HfSnS$_4$ (No. 156); r2SCAN+D3(BJ); lattice constant a: 3.640 Å; c lattice constant: 11.88 Å; calculated density: 5.181 g/cm3; mean nearest-neighbor separation: 2.551 Å
TiRu$_3$O$_8$ (No. 12), -3% uniaxial strain along [001]; DFT (LDA); D(E) averaged from about 0.4 eV below to about 0.4 eV above E$_F$: 0.689 states/eV per atom; strain energy: 2.599 meV/atom; uniaxial stress (+ tensile, − compressive): -2.551 GPa
Mn2SeTe (P-6m2); PW91; largest local spin magnetic moment μ$_{spin}$: 3.894 μB
BaCaTi$_2$O$_6$ (No. 8); hybrid DFT (HSE06); computed band gap: 3.5 eV
MnMgSe$_2$ (No. 160); DFT (r2SCAN) (remark: not the ground state; doubtful: it includes the strain energy of another functional's geometry); ΔH$_f$: -1.2 eV per atom
Ca2AgIn (Amm2); PET-MAD-S 1.6 (machine-learned potential); frequency of the lowest Γ-point optical mode (negative values denote imaginary frequencies): 83.69 cm⁻¹
HfWO$_5$ (No. 107); DFT-PBEsol; lattice constant a: 5.279 Å; c lattice constant: 9.633 Å; calculated density: 5.472 g/cm3; mean nearest-neighbor separation: 1.867 Å
VCoSi (F-43m); DFT-PBEsol; electron effective mass m*: 0.34 m_0
wurtzite GaAs (P63mc), +2% biaxial strain in the (10-10) plane; PBEsol+D3; frequency of the lowest Γ-point optical mode (negative values denote imaginary frequencies): 54.98 cm⁻¹
MoH (No. 131); DFT-PBE; ΔH$_f$: 0.2 eV per atom
AlOCl, atomically thin sheet, on the lattice of FeOCl; DFT-PBEsol; VBM depth below vacuum: 8.0 eV
Lu$_3$ScN (No. 221), at 1.5 GPa; PET-OMAD-S (machine-learned potential); atomic volume: 20 Å³ per atom
YInAl2O6 (R32); DFT-PBEsol; lattice constant a: 5.222 Å; c lattice constant: 12.72 Å; calculated density: 5.864 g/cm3; mean nearest-neighbor separation: 1.945 Å
L12 PtNi$_3$ (No. 221); DFT (r2SCAN) (remark: doubtful); mean Fermi speed: 2.545 10⁵ m/s
Fe$_4$Pd (No. 139), on the lattice of Fe4Ni; DFT-PBE; D(E) averaged from about 0.2 eV below to about 0.2 eV above E$_F$: 0.870 states/eV per atom; degree of spin polarisation around E$_F$: -12.79 %; largest local spin magnetic moment μ$_{spin}$: 2.517 μB
Pb$_2$ZrNbO$_6$ (No. 123), at 9 GPa; DFT-PBE; DOS at the Fermi level: 0.385 states/eV per atom
Nb$_2$O$_5$ (No. 10); DFT-PBEsol; computed band gap: 1.7 eV; vs experimental value: band gap 3.1 eV (monoclinic, powder, diffuse reflectance spectroscopy)
FeCo$_2$NiB$_4$ (No. 6), -2% biaxial strain in the (010) plane; PET-OMat-S (machine-learned potential); strain energy: 7.745 meV/atom; mean in-plane stress σ$_∥$ (positive = tensile): -8.547 GPa
GaTe, atomically thin sheet; PBE+D3(BJ); ΔH$_f$: -0.3 eV per atom
TaNb$_2$Ru$_9$ (No. 123), -2.4% uniaxial strain along [110], other dimensions held; DFT-PBE; mean nearest-neighbor separation: 2.686 Å; smallest first-neighbour distance of tantalum: 2.686 Å; largest Ta–ligand distance in the first coordination shell: 2.752 Å
MnVO$_4$ (No. 31); DFT-PBE; magnetic moment per atom: 0.7 μ_B/atom
IrTe2 (Pa-3), +3% uniaxial strain along [111], other dimensions held; DFT-PBE; D(E) averaged from about 0.4 eV below to about 0.4 eV above E$_F$: 0.681 states/eV per atom; strain energy: 10.64 meV/atom; uniaxial stress (+ tensile, − compressive): 4.730 GPa
SrMg (No. 221); PBEsol+D3(BJ); D(E) averaged from about 0.2 eV below to about 0.2 eV above E$_F$: 0.836 states/eV per atom; mean Fermi speed: 4.715 10⁵ m/s
GeSi$_3$C$_3$Sn (No. 6); PW91 (remark: doubtful: it includes the strain energy of another functional's geometry); ΔH$_f$: 0.3 eV per atom
BAlP$_2$ (No. 115); MACE-MPA-0 (machine-learned potential); atomic volume: 16 Å³ per atom
Co2CuPtAl4 (P1); DFT-PBEsol; computed band gap: 0.0 eV
ZnGeO2 (C2/m), at 6 GPa; rev-vdW-DF2; lattice constant a: 4.353 Å; unit-cell edge length b: 4.226 Å; c lattice constant: 9.798 Å; calculated density: 6.272 g/cm3; mean nearest-neighbor separation: 2.032 Å; smallest first-neighbour distance of zinc: 2.092 Å
tetragonal ZrO$_2$; DFT-PBEsol; atomic volume: 11 Å³ per atom; vs experimental value: volume 11.13 Å³/atom (diffraction)
IrCuAl$_6$ (No. 187), at 5 GPa; revTPSS; atomic volume: 15 Å³ per atom
Mn$_2$NiO$_3$ (No. 164), -0.8% uniaxial strain along [0001]; DFT-PBE (remark: doubtful: the cells may differ in a second way, such as a distortion that only some of them made, so their differences needn't come from the stated change); magnetic moment per atom: 1.8 μ_B/atom
SnSi$_3$ (No. 115); AM05; atomic volume: 24 Å³ per atom
1T-SnS$_2$, at 6 GPa; PBE+D3(BJ) (remark: without LO-TO splitting); top zone-centre optical mode: 343 cm⁻¹; vs experimental value: SnS2 (P-3m1) at ambient pressure: highest zone-centre phonon 339 cm⁻¹ (single crystal, room-temperature far-infrared reflectivity)